Calculated properties

| Crystal | Space group | System | experiment | Functional | Remark | Result |
|---|---|---|---|---|---|---|
| rhombohedral Al₂W₅ | R3̄m | - | - | r2SCAN | - | electronic DOS in a window of about ±0.2 eV centered on the Fermi energy 0.705 states/eV per atom |
| Mn2CuSi | P4/mmm | - | - | optB86b-vdW | - | calculated energy band gap 0.00 eV |
| tetragonal FePdCu₂ | P4mm | -1% uniaxial strain along [100] | - | EAM (force field) | - | lowest optical phonon frequency at Γ (imaginary shown as negative) 113.0 cm⁻¹ |
| tetragonal ordered ZrSe₀.₂₅S₀.₇₅ | I4mm | - | - | HSE06 | - | electronic DOS in a window of about ±0.4 eV centered on the Fermi energy 0.446 states/eV per atom; Γ-point frequency of the computational cell's topmost phonon branch 322.0 cm⁻¹ |
| Pb4SSe2Te | P4/mmm | -1% biaxial strain in the (001) plane | - | PBEsol | - | cell volume per atom 28.5 Å3/atom |
| scheelite-type ZrGeO₄ | - | +4.5% biaxial strain in the (001) plane | - | DD-r2SCANH | - | calculated energy band gap 5.85 eV |
| HfFeNiSi2 | I-4m2 | -1.6% uniaxial strain along [001] | - | HSE06 | - | cell volume per atom 13.1 Å3/atom |
| CrB-type SrSi | - | - | volume 27.64 Å³/atom (diffraction) | PBEsol | - | cell volume per atom 26.7 Å3/atom |
| hexagonal MgPb₅ | P6̄2m | - | - | HSE06 | - | calculated energy band gap 0.00 eV |
| tetragonal PdO | P42/mmc | +2% uniaxial strain along [001] | unstrained PdO (P42/mmc): optical gap 0.8 eV (298 K, Kramers-Kronig analysis) | LDA | - | calculated energy band gap 0.00 eV |
| tetragonal WNi₆Zn | P4/mmm | +1% biaxial strain in the (001) plane | - | HSE06 | - | lowest optical phonon frequency at Γ (imaginary shown as negative) 127.1 cm⁻¹ |
| Ti3Se2S4 | C2/m | at 4 GPa | - | r2SCAN | - | electronic DOS in a window of about ±0.2 eV centered on the Fermi energy 0.169 states/eV per atom |
| monoclinic Cs₃RbAu₂HCl | Pm | - | - | PBEsol | - | ΔEf -0.58 eV atom⁻¹ |
| Y2LuInO | P4/mmm | - | - | HSEsol | - | calculated energy band gap 0.00 eV |
| trigonal HgAs₂ | P3̄m1 | - | - | LDA | - | bulk modulus B 51 GPa |
| tetragonal LaCoNiAs₂ | I4̄m2 | -2% uniaxial strain along [001] | - | r2SCAN | doubtful: it relaxed to a cell whose proportions differ from the given one's by over 8% | electronic DOS in a window of about ±0.2 eV centered on the Fermi energy 0.446 states/eV per atom; spin polarization around the Fermi energy -1.83 %; largest local spin magnetic moment μ_spin 1.427 μ_B; energy difference ΔE with respect to the unstrained lattice 1.250 meV atom⁻¹; σ_uniaxial (tensile > 0) -1.194 GPa |